DFT results

- SSn₂Te (space group Pm, no. 6), biaxial ε∥ = +1.5%, (010) plane: DFT-PBE volume 32.5 Å³/atom
- In₃P₄Tl (space group P3m1, no. 156): SevenNet-0 (machine-learned potential) volume 27.1 Å³/atom
- Ag₁₃Mg₃ (space group P4mm, no. 99), biaxial ε∥ = -3%, (001) plane: DFT-PBEsol volume 16.5 Å³/atom
- FeO₄Ta (space group F222, no. 22), -1.6% strain applied along the [100] axis: PET-OMat-S (machine-learned potential) volume 12.8 Å³/atom
- MnGe (space group P213): DFT-PBE volume 13.5 Å³/atom
- GeMgN₂ (space group R3m, no. 160), at 10 GPa: DFT-PBEsol volume 11.3 Å³/atom
- SiC3 (space group R3m), +1.5% biaxial strain in the (0001) plane: GFN1-xTB (tight binding) volume 8.5 Å³/atom
- Cl₆K₂Pd (space group Fm3̄m, no. 225): DFT-PBE volume 27.4 Å³/atom; vs measured: volume = 24.86 Å³/atom (diffraction)
- In₃N₆ScY₂ (space group C2, no. 5), +2.4% strain applied along the [001] axis: DFT-PBEsol volume 13.1 Å³/atom
- Ge₉Sn (space group R3m, no. 160): DFT-PBE volume 25.3 Å³/atom
- willemite-II Si3N4 (space group I-43d): DFT (LDA) volume 9.4 Å³/atom; vs measured: Si3N4 (P63/m): volume = 10.40 Å³/atom (295 K, diffraction)
- Ge₂Se₃Sn₄Te₃ (space group P2/m, no. 10), at 4 GPa: DFT (LDA) volume 24.9 Å³/atom